DFT results

## Al$_{2}$BP$_{3}$ (space group Pm)
HSE06@PBE results
calculated bandgap: 1.63 eV

## orthorhombic magnesium silicon nitride (space group Pna2$_{1}$), (010) face, 16.2 Å thin film
PBE+D3(BJ) results
calculated bandgap: 3.07 eV
measured: bulk MgSiN2 (Pna21): band gap 5.6 eV (X-ray emission and absorption)

## InPN$_{2}$ (space group P3m1), two-dimensional crystal, 3-layer-thick film
PBE+D3(BJ) results
calculated bandgap: 0.00 eV

## AlScN$_{2}$ (space group P3m1), (11$\bar{2}$0) face, 5.0 Å thin film
DFT-PBEsol results
calculated bandgap: 1.77 eV

## GaAlO$_{3}$ (space group R3c)
HSE03 results
calculated bandgap: 5.53 eV
measured: GaAlO3 (alloy, R-3c): band gap 6.45 eV (film, XPS energy-loss onset)

## NaLiSe (space group F-43m)
DFT-PBE results
calculated bandgap: 2.51 eV

## SrRbCO$_{3}$F, (11$\bar{2}$0)-oriented film, around 8 Å in thickness
HSE06@PBE results
calculated bandgap: 5.23 eV

## beta-nickel monoaluminide, (110) face, 12.3 Å thin film
DFT-r2SCAN results
calculated bandgap: 0.00 eV
measured: bulk NiAl (CsCl structure, Pm-3m): band gap 0 eV (metallic, no gap)